First-principles data

Within PET-MAD-S 1.6 (machine-learned potential), Ta2Nb2CN3 (space group Cm) is found to have a lowest zone-center optical phonon frequency (negative if imaginary) of 115.5 cm^-1.
B2 SiRu (ε_biax = -0.8% in the (001) plane) was studied in DFT-r2SCAN, where its electronic density of states near the Fermi level (within about 0.2 eV) equals 0.105 states/eV per atom.
GaBNP (space group P-6m2) was studied in PBE+D3(BJ), where its average volume per atom equals 14.9 Å³/atom.
Within PET-OMat-S (machine-learned potential), GeSi3C3Sn (space group P3m1) is found to have a lowest zone-center optical phonon frequency (negative if imaginary) of 83.92 cm^-1.
ReO3-type WO3 (under uniaxial strain of -1.5% in the [001] direction) was studied in SevenNet-l3i5 (machine-learned potential), where its average volume per atom equals 14.2 Å³/atom. As measured, unstrained WO3 (P21/c) has a volume of 13.22 Å³/atom (diffraction).
Zn3InScO6 (space group R3m) (under uniaxial strain of +2% in the [11-20] direction) was studied in PET-OMAD-S (machine-learned potential), where its elastic strain energy equals 1.989 meV atom⁻¹ and its σ_uniaxial (tensile > 0) equals 2.538 GPa.
A 2D form of ZrSn2S6 (under an in-plane biaxial strain of +1%) was studied in HSE06@PBE, where its electron affinity (EA) equals 5.45 eV.
HfGeO4 (space group Pmn21) was studied in MACE-MPA-0 (machine-learned potential), where its lowest zone-center optical phonon frequency (negative if imaginary) equals 56.88 cm^-1.
Within GFN1-xTB (tight binding), 6H-SiC (initial space group P63mc) is found to have a computed smallest valence-to-conduction band gap at the same k-point of 2.961 eV. Experimentally, SiC (cubic, F-43m) has a smallest direct gap of 6.0 eV (300 K).
Within PET-OMat-S (machine-learned potential), Sn3Si5 (space group Cmm2) is found to have a bulk modulus K of 60 GPa.
NaCl-type SrS (under uniaxial strain of +1% in the [001] direction) was studied in DFT-r2SCAN, where its average volume per atom equals 27.8 Å³/atom. When unstrained SrS (Fm-3m) is measured, the volume is 27.14 Å³/atom (diffraction).
Within rigid-ion Morse (force field), cubic BaTiO3 (space group Pm-3m) (ε_biax = -2.4% in the (001) plane) is found to have a lowest zone-center optical phonon frequency (negative if imaginary) of 195.5 cm^-1.
Within MACE-MPA-0 (machine-learned potential), PbSrTi2O6 (space group P4mm) is found to have a lowest zone-center optical phonon frequency (negative if imaginary) of -78.57 cm^-1.
Mn2PtPdNi4 (space group Pmmm) was studied in DFT-PBEsol, where its average volume per atom equals 12.0 Å³/atom.
2H-WSe2 (under uniaxial strain of +2% in the [11-20] direction) was studied in GFN1-xTB (tight binding), where its computed bandgap equals 1.36 eV. Measurements on WSe2 (P63/mmc) find a band gap of 1.2 eV (n-type).
Within PW91, InAl3C3 (space group P-6m2) is found to have an electronic density of states near the Fermi level (within about 0.2 eV) of 0.252 states/eV per atom.
Sn5Ge5Si6 (space group Cm) (ε_biax = +2.25% in the (001) plane) was studied in DFT-PBEsol, where its a equals 28.61 Å, its b-axis length equals 4.198 Å, its c-axis lattice parameter equals 7.105 Å, its density equals 4.542 g cm⁻³, its ⟨dNN⟩ equals 2.498 Å and its shortest Sn–neighbor distance in the first coordination shell equals 2.578 Å.
Within MACE-MPA-0 (machine-learned potential), CrNbN2 (space group P4/mmm) (remark: without LO-TO splitting) is found to have a highest Γ-point phonon frequency of 445 cm^-1.
Zr3TiC4 (space group Pm-3m) was studied in optB88-vdW, where its electronic density of states near the Fermi level (within about 0.2 eV) equals 0.139 states/eV per atom.
CaSrSn2Se6 (space group Imm2) was studied in DFT-r2SCAN (remark: doubtful: the gap is so narrow that the bands may be crossed or inverted), where its computed bandgap equals 0.05 eV.
Within HSE06@PBE, CdZnS2 (space group P6_3mc) is found to have a computed smallest valence-to-conduction band gap at the same k-point of 2.258 eV.
Within DFT-r2SCAN, ZnHgSeTe (space group P3m1) (remark: doubtful: it includes the strain energy of another functional's geometry) is found to have an E_form of -0.45 eV atom⁻¹.
monoclinic ZrO2 was studied in SevenNet-l3i5 (machine-learned potential), where its total energy relative to the CaF₂-type structure equals -69.88 meV atom⁻¹.
Within DFT (LDA), 1T-SnSe2 (space group P-3m1) (under uniaxial strain of -0.75% in the [1-100] direction) is found to have a lowest zone-center optical phonon frequency (negative if imaginary) of 128.5 cm^-1.